Computed values

In2SeS (P-6m2, hexagonal), external pressure of 0.5 GPa by PET-MAD-S 1.6+D3(BJ) (machine-learned potential) -> mean atomic volume 27.3 Å^3/atom
corundum-type chromia by DFT-HSE06 -> theoretical bandgap energy 4.48 eV [expt.: band gap = 3.4 eV]
PtGe4Se2Te3 (Cm) by PET-MAD-S 1.6 (machine-learned potential) -> incompressibility 49 GPa
L12 Fe3Ga (Pm-3m), no spin by DFT-PBEsol -> mean atomic volume 11.0 Å^3/atom [expt.: Fe3Ga (Pm-3m): volume = 12.67 Å³/atom (diffraction)]
Cd3BeS2Se2 (P3m1, trigonal) by MACE-MPA-0 (machine-learned potential) -> ΔEf -0.61 eV atom⁻¹
zirconium silicate (Cmmm, orthorhombic), in the unit cell of GeSiO4 by HSEsol -> theoretical bandgap energy 3.02 eV [expt.: unstrained ZrSiO4 (body-centred tetragonal, I41/amd): band gap = 6.5 eV (approximate experimental value)]
Li2TaNbO6 (R3), at 1.5 GPa by DFT-r2SCAN -> theoretical bandgap energy 3.99 eV
NaCl-type lanthanum monoselenide, external pressure of 6 GPa by DFT-PBEsol -> DOS within ~0.2 eV of EF 0.536 states/eV per atom, ⟨vF⟩ 7.504 10⁵ m/s
AuMnC2O6 (R-3, rhombohedral), external pressure of 5 GPa by PW91 -> mean atomic volume 10.7 Å^3/atom
Mg3Zn3Ga4N8 (C2, monoclinic) by DFT-r2SCAN -> orientationally averaged effective hole mass (harmonic average) 0.502 mₑ
BaSrPb2O6 (Fm-3m, cubic) by WC (remark: doubtful) -> Hill shear modulus 61.49 GPa, Hill-averaged Young's modulus 155.8 GPa, elastic modulus C11 234.6 GPa, elastic modulus C12 49.56 GPa, elastic modulus C44 46.51 GPa, VRH Poisson's ratio 0.267
SnGeC14 (P-42m) by r²SCAN+rVV10+SOC -> orientationally averaged effective hole mass (harmonic average) 0.349 mₑ
MgZnO2 (C2/m) by DFT-PBEsol -> shortest bond length from Mg to its first coordination sphere 2.098 Å, largest Mg–ligand distance in the first coordination shell 2.122 Å
FeCoB2 (Cc, monoclinic) by MACE-MPA-0 (machine-learned potential) -> Hill shear modulus 150.1 GPa, Hill-averaged Young's modulus 377.7 GPa, highest Γ-point phonon frequency of the simulation cell 737.3 cm^-1, E − E(P21/m ordering) -0.043 meV per atom, VRH Poisson's ratio 0.258, longitudinal sound speed in the polycrystalline material 7.935 km s⁻¹
InGaS2 (R3m, rhombohedral) by PBEsol+D3(BJ) -> electron effective mass 0.15 mₑ
Fe2PCl (P-4m2, tetragonal) by DFT-PBEsol -> net spin moment 1.05 Bohr magnetons per atom
PbSi3CGe3 (R3m, rhombohedral), external pressure of 1.5 GPa by DFT-r2SCAN -> relative volume change -1.723 %
TiW2NbS8 (P3m1, trigonal), +2% (0001) biaxial strain by GFN1-xTB (tight binding) -> mean atomic volume 17.2 Å^3/atom
Sr4V3O10 (I4/mmm), +1% biaxial strain in the (001) plane, other dimensions held by DFT-PBE -> DOS within ~0.4 eV of EF 0.343 states/eV per atom, spin polarisation of the electronic states near the Fermi level 55.99 %, max. atomic spin moment ms 0.909 Bohr magnetons, total energy per atom referenced to zero strain 5.639 meV per atom, average of the two in-plane principal stresses (tension taken as positive) 2.373 GPa
HfVSe2Te2, isolated sheet, uniaxial strain εxx = -1%, x ∥ shortest lattice vector by DFT-PBEsol (remark: doubtful) -> vacuum work function 5.18 eV
Na2TaNbO6 (R-3, rhombohedral) by DFT-PBEsol (remark: doubtful) -> orientationally averaged effective hole mass (harmonic average) 3.712 mₑ
Ga4PAs2Sb (R3m) by PET-MAD-S 1.6 (machine-learned potential) -> ΔEf -0.37 eV atom⁻¹
Hf2W3N5 (P-6m2) by rSCAN -> mean atomic volume 10.7 Å^3/atom
rocksalt indium nitride (Fm-3m, cubic) by WC (remark: doubtful) -> DOS within ~0.2 eV of EF 0.021 states/eV per atom